3R-tungsten(IV) selenide was studied in rev-vdW-DF2, where its volume equals 20.7 Å3/atom. Measurements on WSe2 (P63/mmc) find a volume of 20.26 Å³/atom (diffraction).

TaSiC2 in P63mc, No. 186 was studied in MACE-MPA-0 (machine-learned potential), where its C44 equals 39.08 GPa.

A sheet of InGaSeTe was studied in DFT (r2SCAN) (remark: doubtful), where its E_vac − E_CBM equals 3.42 eV.

TaNiGe2Si2 in F222, No. 22 was studied in DFT (PBE), where its volume equals 15.0 Å3/atom.

CdMnTe2 in I-42d, No. 122 (P = 1.5 GPa) was studied in DFT (PBEsol), where its crystallographic density D_x equals 5.635 g cm⁻³, its mean NN distance equals 2.694 Å and its smallest separation between any cadmium atom and another atom equals 2.788 Å.

SnTi3CGe3 in Cm, No. 8 was studied in SevenNet-0 (machine-learned potential) (remark: doubtful: it relaxed to a cell whose proportions differ from the given one's by over 8%), where its heat of formation equals -0.25 eV atom⁻¹.

Within WC, AlB4N5 in R3m, No. 160 is found to have a hole eff. mass (directional harmonic avg.) of 0.982 mₑ.

Within MEAM (force field), hcp elemental rhodium in P63/mmc, No. 194 (P = 1.5 GPa) (remark: without LO-TO splitting) is found to have a highest-frequency Γ mode without LO–TO splitting of 323 cm^-1.

An atomically thin sheet of Sn2GeCdO4 was studied in DFT (r2SCAN) (remark: doubtful), where its E_vac − E_CBM equals 2.99 eV.

Within DFT (PBE), SnGeS2 in R-3m, No. 166 (remark: doubtful: it includes the strain energy of another functional's geometry) is found to have a heat of formation of -0.29 eV atom⁻¹.

An atomically thin sheet of arsenic was studied in MS2, where its E_vac − E_VBM equals 4.06 eV.

Within WC, TaVC2 in P-6m2, No. 187 is found to have a density of states N(E) averaged over approximately E_F ± 0.2 eV of 0.568 states/eV per atom and a mean Fermi speed of 4.492 10⁵ m/s.

Within DFT (r2SCAN), Sn3PbGe4Si4 in Cm (-0.5% uniaxial strain along [010]) is found to have a cell parameter a of 13.83 Å, a length of lattice vector b of 4.159 Å, a unit-cell edge length c of 11.92 Å, a crystallographic density D_x of 5.182 g cm⁻³, a mean NN distance of 2.472 Å and a shortest bond length from Ge to its first coordination sphere of 2.384 Å.

Within DFT (PBEsol), VPtTe4 in P2/m, No. 10 (P = 4 GPa) is found to have a theoretical energy band gap of 0.00 eV.

VNbO4 in Pmma, No. 51 was studied in r²SCAN+D3(BJ)-ATM, where its theoretical energy band gap equals 0.00 eV.

CdZn3Se4 in P-43m, No. 215 was studied in SevenNet-0 (machine-learned potential), where its volume equals 25.1 Å3/atom.